Simulation summary

Sc$_{2}$In$_{3}$GaN$_{6}$ in Cm by PET-OMat-S (machine-learned potential) → polycrystalline shear modulus in the Voigt-Reuss-Hill approximation 90.51 GPa, VRH Young's modulus 227.9 GPa
PbPdCo$_{2}$O$_{4}$ in P2/m, uniaxially strained by +1.5% along [010] by PBEsol (remark: doubtful) → electronic density of states near the Fermi level (within about 0.2 eV) 0.308 states/eV per atom
B1 ZrC by r2SCAN → isotropic Poisson ratio (VRH) 0.202, isotropic aggregate V$_{P}$ 8.380 km/s, aggregate shear-wave velocity V$_{S}$ 5.123 km/s, elastic Debye temperature θ$_{D}$ 714.7 K; vs experiment: Poisson's ratio 0.196 (cubic, polycrystal, 293 K), longitudinal speed of sound 8.24 km/s (298 K), Debye temperature 700 K (from elastic constants, per gram-atom basis, average or preferred value)
Mg$_{2}$CrB$_{6}$ in P6/mmm by PET-OMat-S (machine-learned potential) → V/N 8.9 A^3/atom
TiMoN$_{2}$ in P$\bar{3}$m1 by RPBE → incompressibility 293 GPa
MgZn$_{2}$O$_{3}$ in P3m1, ordered, space group P3m1, 33% unlike pairs by PBE → calculated minimum direct energy gap 1.256 eV; vs experiment: MgZn2O3 (alloy, P63mc): band gap 3.99 eV (film, optical transmission)
CoPdF$_{4}$ in Cmmm, (001) plane strained biaxially by +1% by PBE → net magnetic moment μ 0.22 μB per atom
GeSb$_{2}$Se$_{2}$Te$_{2}$, two-dimensional structure, uniaxially strained by -0.75% along a shortest lattice vector by rVV10 (remark: without LO-TO splitting) → highest-frequency Γ mode without LO–TO splitting 187 cm-1